Bi3SbTe4Br4 (Cm) by r2SCAN+D3(BJ) → density 6.124 g/cm³, mean distance to the nearest neighbour 2.992 Å, lattice constant a 14.51 Å, lattice constant b 8.521 Å, lattice constant c 8.323 Å, β of the conventional cell 123.7 °
intermetallic Ru2PtAl3 (Cmmm), at 1.5 gigapascals by PET-OMAD-S (machine-learned potential) → volume 13.3 Å³ per atom
H4PbNCl3 (R3), +3.38% shear deformation between [1-100] and [0001] by GGA-PBEsol → calculated smallest direct gap 2.909 eV
cadmium tantalum niobium nitride (Cd4TaNbN6) (C2) by HSE06 → calculated smallest direct gap 1.961 eV, shear modulus (Hill average) 35.78 GPa, Young's modulus (Hill average) 97.83 GPa, Poisson's ratio (Hill average) 0.367, longitudinal speed of sound in a polycrystal 4.744 km/s, transverse speed of sound in a polycrystal 2.172 km/s
Fe2CoPt2Ni (P4mm) by MS1 → net magnetic moment 1.57 μB per atom
intermetallic FeRh2In (P4/mmm) by r²SCAN → density of states within about 0.2 eV of the Fermi level 0.568 states/eV per atom, mean Fermi velocity 3.422 10⁵ m/s, spin polarisation near the Fermi level -43.00 %, largest spin moment on one atom 3.482 μB
isoferroplatinum (FePt3), uniaxial [110] strain of +3%, laterally clamped by mBEEF (remark: not the ground state) → density of states within about 0.2 eV of the Fermi level 0.849 states/eV per atom, mean Fermi velocity 3.978 10⁵ m/s, spin polarisation near the Fermi level -21.02 %, largest spin moment on one atom 3.528 μB, energy relative to the unstrained cell 14.05 meV/atom, uniaxial stress, positive in tension 10.03 GPa [experiment: unstrained FePt3 (Pm-3m): ordered moment = 3.3 μB (for Fe)]
intermetallic AuCu7 (Fm-3m) by EAM (force field) → bulk modulus 110 GPa
lanthanum yttrium scandium oxide (La2YScO6) (P-6m2) by TASK → calculated band gap 3.09 eV
Ti6HfNb2In3 (Cmmm), +2.4% biaxial strain in the (001) plane by r²SCAN → lowest optical phonon at the zone centre (negative if imaginary) 29.05 cm⁻¹
cadmium cyanamide (I-42d), (100) in-plane biaxial strain of +0.75% by PET-OMAD-S+D3(BJ) (machine-learned potential) → energy relative to the unstrained cell 0.267 meV/atom, mean in-plane stress, positive in tension 0.379 GPa
intermetallic CoNiRu4 (P4/mmm) by MACE-MPA-0 (machine-learned potential) → volume 13.1 Å³ per atom
indium gallium nitride (InGa3N4) (Amm2), (001) in-plane biaxial strain of +1% by HSE06 → calculated smallest direct gap 1.938 eV [experiment: InGa3N4 (alloy, P63mc): band gap = 2.55 eV (film, 105 nm, 295 K, optical transmission)]
intermetallic Li5AgCu4 (Cmmm), uniaxially strained by -1.5% along [100] by r²SCAN → density of states within about 0.2 eV of the Fermi level 0.293 states/eV per atom, energy relative to the unstrained cell 0.750 meV/atom, uniaxial stress, positive in tension -1.117 GPa
intermetallic MgLaAg2Ga2 (P-3m1) by GGA-PBEsol (remark: without LO-TO splitting) → highest zone-center phonon frequency 226 cm⁻¹
Ba2La2O2SeS2 (C2/m) by r²SCAN → density 4.985 g/cm³, mean distance to the nearest neighbour 2.524 Å, lattice constant a 13.89 Å, lattice constant b 4.268 Å, lattice constant c 9.894 Å, β of the conventional cell 124.3 °
iron hafnium silicide (Fe4HfSi3) (P4/mmm), (001) in-plane biaxial strain of -2% by HSE06 → lowest optical phonon at the zone centre (negative if imaginary) 179.2 cm⁻¹
BeGePAs (I212121), in the BeSnPAs lattice by r²SCAN → calculated smallest direct gap 1.526 eV
bct indium, (100) in-plane biaxial strain of -1.5% by HISS → density of states within about 0.2 eV of the Fermi level 0.359 states/eV per atom, mean Fermi velocity 18.39 10⁵ m/s
Ca2In3GaTe8 (Pm) by GGA-PBEsol → bulk modulus 29 GPa
indium gallium bismuth sulfide (In3GaBi4S4) (P1) by HSE06+D3(BJ) → mean electron effective mass 0.14 electron masses
iridium monosilicide (P4/nmm) by MS1 → volume 13.7 Å³ per atom [experiment: IrSi (Pnma): volume = 13.99 Å³/atom (diffraction)]
perovskite potassium zinc fluoride, at 15 gigapascals by HISS → calculated smallest direct gap 10.52 eV
Ba2CdTe2F2 (P-4m2) by GGA-PBEsol → volume 27.4 Å³ per atom